| crystal | symmetry | theory | elastic stiffness coefficient c33 [GPa] | elastic stiffness coefficient c44 [GPa] | elastic stiffness coefficient c66 [GPa] | experiment |
|---|---|---|---|---|---|---|
| alpha-Mg3Bi2 | P-3m1 | HSE06+D3 | 88.1 | 20.5 | 18.4 | - |
| Rb2CuCl4 | Cmce | vdW-DF3-opt2 | 30.1 | 15.0 | 4.4 | - |
| Ca3Ga3TaSi2O14 | P321 | PBE0 | 227 | 24.0 | 41.4 | C33 218.3 GPa (4.2 K, ultrasonic pulse-echo), C44 39.02 GPa (4.2 K, ultrasonic pulse-echo), C66 40.6 GPa (impedance and pulse-echo) |
| Fe2As | P4/nmm | PBE+D3 | 305 | 21.0 | 64.0 | - |
| hexagonal close-packed Re | - | BEEF-vdW | 661 | 153 | 173 | C33 682.7 GPa (single crystal, 298 K, adiabatic), C44 168.5 GPa (hexagonal, single crystal, 293 K, ultrasonic), C66 171.4 GPa (hexagonal, single crystal, 298 K) |
| PrFe4P12 | Im-3 | PBE | 322 | 114 | 114 | - |
| AlB2-type MgB2 | - | MS2 | 262 | 74.6 | 195 | - |
| zircon-type HoVO4 | - | BLYP | 285 | 44.4 | 21.1 | C33 310.5 GPa, C44 48.5 GPa, C66 16.07 GPa |
| yttrium aluminum garnet (Y3Al5O12) | - | BLYP | 290 | 105 | 105 | C44 115 GPa (ultrasonic velocities) |
| RbCaF3 | Pm-3m | RPBE | 80.3 | 19.7 | 19.7 | - |
| Bi2Ge3O9 | P6_3/m | PBEsol | 74.4 | 27.2 | 41.8 | - |
| CeRhIn5 | P4/mmm | AM05 | 137 | 49.2 | 42.2 | C33 141.4 GPa (tetragonal HoCoGa5 type, single crystal, 300 K, resonant ultrasound spectroscopy), C44 43.4 GPa (tetragonal HoCoGa5 type, single crystal, 300 K, resonant ultrasound spectroscopy), C66 41.8 GPa (tetragonal HoCoGa5 type, single crystal, 300 K, resonant ultrasound spectroscopy) |